## hexagonal chromium dinitride (CrN2) (No. 194)
GGA-PBEsol results
volume per atom: 7.7 Å^3/atom

## tetragonal intermetallic LaYInGa (No. 99)
r²SCAN results
volume per atom: 26.7 Å^3/atom

## trigonal HfSnS2Te2 (No. 156), +2% uniaxial strain along [11-20]
rVV10 results
volume per atom: 28.3 Å^3/atom

## tetragonal barium manganese cobalt phosphide (BaMnCoP2) (No. 119)
r²SCAN results
remark: doubtful: the cells may be in different spin or electronic states, so their differences needn't come from the stated change
volume per atom: 17.9 Å^3/atom

## FePSe (Pmn21)
GGA-PBEsol results
volume per atom: 14.3 Å^3/atom

## TiZrSnC (P63mc)
SOGGA results
volume per atom: 15.9 Å^3/atom

## orthorhombic intermetallic NiAgCu3 (No. 44), +1.5% biaxial strain in the (001) plane
r²SCAN results
volume per atom: 12.5 Å^3/atom

## La3BiSe3 (C2/m)
GAM results
volume per atom: 39.1 Å^3/atom

## orthorhombic titanium trialuminide (TiAl3) (No. 69)
PET-MAD-S 1.6 (machine-learned potential) results
volume per atom: 15.6 Å^3/atom

## β-gallium(III) oxide, +1.2% biaxial strain in the (100) plane
PET-OMat-S (machine-learned potential) results
volume per atom: 11.1 Å^3/atom
observed: unstrained Ga2O3 (C2/m): volume = 10.44 Å³/atom (273 K, diffraction)

## YAl3O6 (R-3)
r²SCAN results
volume per atom: 10.5 Å^3/atom

## rhombohedral lead cadmium tin telluride (Pb2CdSnTe4) (No. 160), +1% uniaxial strain along [0001]
GGA-PBEsol results
volume per atom: 31.2 Å^3/atom

## orthorhombic intermetallic Ni2PtAl3 (No. 65)
r2SCAN+rVV10 results
volume per atom: 12.6 Å^3/atom

## tetragonal intermetallic Mg3Sc2Ru (No. 123)
HSE results
volume per atom: 21.2 Å^3/atom

## 2H delafossite YCuO2, +1.6% biaxial strain in the (10-10) plane
PET-OMat-S (machine-learned potential) results
volume per atom: 15.9 Å^3/atom

## orthorhombic cesium gold chloride (Cs2AuCl) (No. 63), -1.2% biaxial strain in the (001) plane
HSE results
volume per atom: 43.1 Å^3/atom

## tetragonal LaGeS (No. 129)
optB88-vdW results
volume per atom: 24.5 Å^3/atom

## TiWPtAl3 (Amm2)
HSE results
volume per atom: 15.0 Å^3/atom

## monoclinic intermetallic Pd4Ag (No. 12)
EAM (force field) results
volume per atom: 15.1 Å^3/atom

## InAlPAs (Pmc21)
PET-OMat-S (machine-learned potential) results
volume per atom: 24.8 Å^3/atom

## monoclinic AuGaSe2O8 (No. 12)
r2SCAN+D4 results
volume per atom: 14.8 Å^3/atom

## cubic cesium silver bromide (Cs3AgBr4) (No. 221)
GGA-PBEsol results
volume per atom: 40.9 Å^3/atom

## tetragonal barium silver phosphide (BaAg2P2) (No. 139)
r²SCAN results
volume per atom: 21.4 Å^3/atom

## Sn2CN4 (Aea2)
PET-OMAD-S (machine-learned potential) results
volume per atom: 19.1 Å^3/atom

## MgTe (F-43m), -2% biaxial strain in the (111) plane
GGA-PBEsol results
volume per atom: 32.6 Å^3/atom
observed: unstrained MgTe (P63mc): volume = 33.00 Å³/atom (diffraction)

## tetragonal ordered Mg0.5Cd0.5Se (No. 123)
BEEF-vdW results
volume per atom: 22.9 Å^3/atom

## tetragonal copper manganese selenide (Cu4MnSe4) (No. 121)
r²SCAN results
volume per atom: 19.4 Å^3/atom

## tetragonal strontium cadmium silicide (SrCdSi) (No. 119)
rev-vdW-DF2 results
volume per atom: 26.7 Å^3/atom

## orthorhombic Ge7C (No. 38), +1.6% biaxial strain in the (001) plane
r2SCAN+D3(BJ) results
volume per atom: 20.2 Å^3/atom

## orthorhombic manganese tetraboride (MnB4) (No. 58)
r²SCAN results
volume per atom: 7.2 Å^3/atom
observed: MnB4 (C2/m): volume = 7.33 Å³/atom (diffraction)

## cubic beryllium magnesium telluride (Be3MgTe4) (No. 215)
GGA-PBEsol results
volume per atom: 24.7 Å^3/atom

## orthorhombic intermetallic Cu3Sn (No. 71)
AM05 results
volume per atom: 13.8 Å^3/atom
observed: Cu3Sn (Cmcm): volume = 14.29 Å³/atom (293 K, diffraction)